First-principles data

Crystal & Space group & Case & Theory & Remark & Result & expt. \\
\hline
CoTe (cobalt(II) telluride) & P6₃/mmc, #194 & +1.5% biaxial strain parallel to (0001) & r²SCAN+SOC & - & cell volume per atom 17.6 A^3/atom & - \\
TiNbSiGe & Pmmm, #47 & +3% [001] uniaxial strain, lateral dimensions fixed & DFT-PBE & - & average DOS within approximately ±0.2 eV of the Fermi level 0.577 states/eV per atom & - \\
zinc-blende gallium antimonide & - & +3% biaxial strain parallel to (001) & DFT-PBE & without LO-TO splitting & highest optical phonon frequency at Γ 206 cm^-1 & GaSb (F-43m): highest zone-centre phonon = 226 cm⁻¹ (by Raman scattering, on a bulk sample) \\
tungsten platinum sulfide WPtS₄ & P6̄m2, #187 & - & DFT (LDA) & - & average DOS within approximately ±0.2 eV of the Fermi level 0.484 states/eV per atom & - \\
ZnSnO₃ (zinc metastannate) & R32, #155 & - & LDA+U & without LO-TO splitting & highest optical phonon frequency at Γ 666 cm^-1 & - \\
tetragonal hafnium oxide & - & under biaxial strain of -3% in the (001) plane, other dimensions fixed & GW (G₀W₀@PBE) & - & calculated energy gap 6.23 eV & unstrained HfO2 (phase not stated): band gap = 5.5 eV (bulk) \\
Al₅InN₄As₂ & Cm, #8 & uniaxial strain ε = +2.4% along [001] & LAK & - & calculated energy gap 0.46 eV & - \\
Fe-Pd-Ag-In compound FePdAgIn & F4̄3m, #216 & at 8 GPa & AM05 & - & calculated energy gap 0.00 eV & - \\
europium manganese antimonide EuMn₂Sb₂ & P3m1, #156 & at 6 GPa & DFT-PBE & - & lattice constant a 4.324 Å; length of lattice vector c 7.238 Å; ρ_calc 7.160 g cm⁻³; average distance from each atom to its closest neighbor 2.687 Å & - \\
SnSiGe₂ & P4̄m2, #115 & uniaxial strain ε = +1.2% along [001] & GFN1-xTB (tight binding) & - & cell volume per atom 25.5 A^3/atom & - \\
tungsten molybdenum oxide WMo₃O₈ & P6̄m2, #187 & - & TASK & - & directionally averaged hole effective mass (harmonic mean) 0.564 m_0 & - \\
NiAl7 & I4/mmm & +3.6% biaxial strain in the (001) plane & DFT-r2SCAN & without LO-TO splitting & highest optical phonon frequency at Γ 357 cm^-1 & - \\